Computed values

| formula | symmetry | system | method | remark | result | experiment |
|---|---|---|---|---|---|---|
| Hf4Ga2CN | P-3m1 | - | PET-MAD-S 1.6 (machine-learned potential) | - | bulk modulus 148 GPa | - |
| TiSn2Te6 | C2/m | - | rVV10 | - | formation energy -0.26 eV/atom | - |
| ordered PbS0.25Se0.5Te0.25 | P2/m | ε_biax = +1.6% in the (001) plane | BEEF-vdW | - | volume 32.0 Å³/atom | - |
| silicon phosphide | P-3m1 | +1% biaxial strain parallel to (0001), zero out-of-plane strain | r2SCAN+D3(BJ) | - | energy relative to the unstrained cell 2.731 meV/atom; mean in-plane stress, positive in tension 2.143 GPa | - |
| ordered In0.5Ga0.5S0.25Te0.75 | P3m1 | ε_biax = +3% in the (0001) plane | HSE06+D3(BJ) | - | volume 30.2 Å³/atom | - |
| ordered Mg0.5Zn0.5Hf | P4mm | - | WC | - | formation energy -0.09 eV/atom | - |
| MoWHfTa | P4mm | - | hybrid DFT (HSE06) | - | volume 17.5 Å³/atom | - |
| FeMn5 | P-62m | +3.38% shear deformation between [11-20] and [1-100] | DFT (r2SCAN) | without LO-TO splitting | highest zone-center phonon frequency 295 cm-1 | - |
| B2 VRu | Pm-3m | - | hybrid DFT (HSE06) | - | volume 13.1 Å³/atom | volume = 13.37 Å³/atom (diffraction) |
| BeCu2Cl4 | I-42m | at 16 GPa | DFT-LDA | - | calculated band gap 2.90 eV | - |
| BaAu4ZnIn | I-4m2 | - | DFT (PBEsol) | - | density of states within about 0.2 eV of the Fermi level 0.369 states/eV per atom; shear modulus (Hill average) 25.39 GPa; Young's modulus (Hill average) 69.52 GPa; elastic constant C11 129.8 GPa; elastic constant C12 81.63 GPa; elastic constant C13 56.41 GPa | - |
| CoLaH6 | R-3m | - | r2SCAN0 | - | calculated smallest direct gap 4.486 eV | - |
| ordered Sn0.25Ge0.5Si0.25S2 | P-4 | - | DFT (PBEsol) | - | elastic constant C33 39.87 GPa; elastic constant C44 22.53 GPa; Poisson's ratio (Hill average) 0.232; longitudinal speed of sound in a polycrystal 3.464 km/s; transverse speed of sound in a polycrystal 2.047 km/s; elastic Debye temperature 233.9 K | - |
| ordered ZnSn0.5Si0.5As1.5P0.5 | P1 | - | DFT (PBEsol) | - | calculated smallest direct gap 0.752 eV | - |
| 1T-niobium ditelluride | - | +2.25% uniaxial deformation along [11-20] | rVV10 | - | density of states within about 0.2 eV of the Fermi level 0.734 states/eV per atom; mean Fermi velocity 3.965 10⁵ m/s; energy relative to the unstrained cell 3.368 meV/atom; uniaxial stress, positive in tension 1.732 GPa | - |
| Sn4GeSi3 | R3m | - | MS2 | - | formation energy 0.21 eV/atom | - |